AuAg6In2 in C2/m, #12
functional: GAM
volume: 20 Å³/atom

PtAl2, film with its surfaces parallel to the (311) planes, ~7 Å thick, outermost Al replaced by In
functional: r²SCAN
density of states within about 0.2 eV of the Fermi level: 0.509 states/eV per atom

TiNb2Ru3 in P4/mmm, #123
functional: OFR2
density of states within about 0.2 eV of the Fermi level: 0.994 states/eV per atom

IrRu3O8 in R-3, #148
functional: PBEsol
formation energy: -1.0 eV/atom

KLaGeSe4 in P21, #4, bromine on the selenium site (site 4 of 4), 1 in every 16 substituted
functional: HSE06
calculated widest gap near the Fermi level: 1.882 eV
calculated gap between filled and empty levels: 0.000 eV

TiTa3O6 in R-3, #148, neutral tantalum self-interstitial, vs. pure elements, 40 atoms/cell
functional: r²SCAN
formation energy: 3.4 eV

CaZn2Al2 in I4/mmm, #139
functional: HSE06
bulk modulus: 63 GPa

CaZrP2 (11-20) in R3m, #160, 7.6 Å thick film
functional: LDA
ionization potential: 4.1 eV

V5Cr3, (110) film, about 8 Å thick, with Fe for the outermost Cr
functional: LDA
work function: 4.3 eV

NbGa (001) in I41/amd, #141, 4.9 Å thick film
functional: r2SCAN+D3(BJ)-ATM
density of states within about 0.2 eV of the Fermi level: 0.334 states/eV per atom

Y6PtZn5 (010) in Cmmm, #65, 14.9 Å thick film
functional: HSE06
density of states within about 0.2 eV of the Fermi level: 0.501 states/eV per atom

Pt13Ni3 in Amm2, #38, neutral platinum vacancy (site 6 of 7), 32-atom supercell, Ni-rich conditions
functional: HSE06
remark: doubtful: it includes the strain energy of another functional's geometry
formation energy: 0.2 eV

chalcopyrite AgAlTe2, scandium on the silver site, 1 in every 10 substituted
functional: r2SCAN+D3(BJ)-ATM
remark: doubtful: the moment doesn't fit the electron count, so bands are partly filled on this k-mesh
net spin moment of the cell: 1.75 μB
largest spin moment on one atom: 0.865 μB

ZrS2 in R-3m, #166, 2D form, layer count 2
functional: LDA
calculated smallest direct gap: 1.522 eV

U4ReOsAl6 in P-3m1, #164
functional: PBEsol
magnetic moment: 0.7 μB/atom

CuIrS2 in R-3m, #166
functional: HSE06
calculated band gap: 2.0 eV

SrLa2S2F4 (100) in I4/mmm, #139, 6.0 Å thick film
functional: PBEsol
ionization potential: 4.4 eV

Sb4SeTe5, neutral antimony on the tellurium site (site 1 of 3) in a sheet, vs. pure elements, 20 atoms/cell
functional: r2SCAN+rVV10
remark: doubtful: it includes the strain energy of another functional's geometry
formation energy: 0.9 eV

Ba4Au3, film with its surfaces parallel to the (10-11) planes, ~9 Å thick, outermost Ba replaced by Sr
functional: PBEsol
work function: 2.7 eV

SnPb5S3Se3 in Cm, #8
functional: r²SCAN
calculated band gap: 0.5 eV

TiS3 in P21/m, Au substituting for Ti, 1 in 8
functional: TASK
calculated widest gap near the Fermi level: 0.622 eV
calculated gap between filled and empty levels: 0.100 eV
measured: undoped TiS3 (P21/m): band gap = 0.9 eV (77 K, photocurrent spectroscopy)

WIr (110) in P4/mmm, #123, 9.7 Å thick film
functional: r2SCAN+SOC
surface energy: 3.7 J/m2

Mn6Fe6Co2Ni in Cm
functional: RPA@r2SCAN
remark: doubtful: it includes the strain energy of another functional's geometry
energy of mixing from Mn2Fe2Ni and Mn2Fe2Co in the R3m structure: 7.261 meV/atom

Ag5Al4 (100) in I4/mmm, #139, 8.7 Å thick film
functional: vdW-DF3-opt1
calculated band gap: 0.0 eV

Ti5In2Sn in I4/mmm, (100) surface, 4.1 Å film
functional: PBEsol
surface energy: 1.6 J/m2

SrCa2Au in P4/mmm, #123, neutral calcium vacancy, supercell size: 32 atoms
functional: HSE06
density of states within about 0.4 eV of the Fermi level: 0.744 states/eV per atom

Cs2ScAgF6 (110) in Fm-3m, #225, 6.3 Å thick film
functional: r2SCAN+rVV10
surface energy: 0.5 J/m2

Ba2HfO4 (001) in I4/mmm, #139, 20.0 Å thick film
functional: PBE0@PBE
electron affinity: 0.5 eV

B3P2Sb in P3m1, #156, silicon on the phosphorus site (site 4 of 4), 1 in every 16 substituted
functional: HSE06
calculated widest gap near the Fermi level: 0.694 eV
calculated gap between filled and empty levels: 0.000 eV

HfZr3Sb2P2 in P3m1, Br substituting for P (next to 3 Hf and 3 Zr), 1 in 8
functional: TM
substitution energy: 2.6 eV

Hf4AlC3 in P63/mmc, #194, neutral hydrogen interstitial, vs. pure elements, 48 atoms/cell
functional: MACE-MPA-0 (machine-learned potential)
formation energy: -0.1 eV

MgGeO3, film with its surfaces parallel to the (110) planes, ~8 Å thick
functional: HSE06
electron affinity: 3.7 eV